ordered HgGeP1.5As0.5 [C2] by GGA-PBEsol → compression modulus 71 GPa
MnFe2Si [Fm-3m], Nb substituting for Si, 1 in 8 by PBEsol+DMFT → largest screened d-shell local moment in the paramagnetic phase 2.717 μ_B, largest instantaneous d-shell magnetic moment 3.054 μ_B
Ta2Nb4CN5 [C2/m], neutral C-on-N antisite (C_N) (next to 5 Nb and 1 Ta), 36-site supercell by optB88-vdW → electronic density of states near the Fermi level (within about 0.4 eV) 0.308 states/eV per atom
Cd4SnS5 [I4/mmm] by SOGGA (remark: doubtful: it includes the strain energy of another functional's geometry) → heat of formation -0.50 eV per atom
K2PbSeTe [P21/m] by HSE06 → heat of formation -0.92 eV per atom
Au4In [I4/m] by GGA-PBEsol → electronic density of states near the Fermi level (within about 0.2 eV) 0.296 states/eV per atom
Sc4AgCu (110) [P4/mmm], film thickness 6.9 Å by r2SCAN+D3(BJ) → net magnetization 0.20 μ_B/atom
IrCoPtAl [P4mm], (110) surface, 3.9 Å film by SCAN+rVV10 (remark: doubtful) → spin polarization around the Fermi energy -33.89 %
strontium tungstate (SrWO4) [C2/c], Ti-on-Sr substitution (Ti_Sr), sublattice concentration 1/4 by GGA-PBEsol (remark: doubtful) → highest spin moment of any atom 1.137 μ_B
Mg2RuH6 [Fm-3m], neutral H vacancy defect (Vac_H), 72-atom simulation cell, with respect to the elemental phases by HSE06 (remark: doubtful: it includes the strain energy of another functional's geometry) → energy of formation 1.39 eV
Mg8Pd2Sn3 [Cmmm] by HSE12 → electronic density of states near the Fermi level (within about 0.4 eV) 0.249 states/eV per atom
B1 scandium arsenide (001), film thickness 8.1 Å by SOGGA → calculated VBM–CBM gap 0.00 eV [experiment: bulk ScAs (Fm-3m): band gap 0 eV (metallic, no gap)]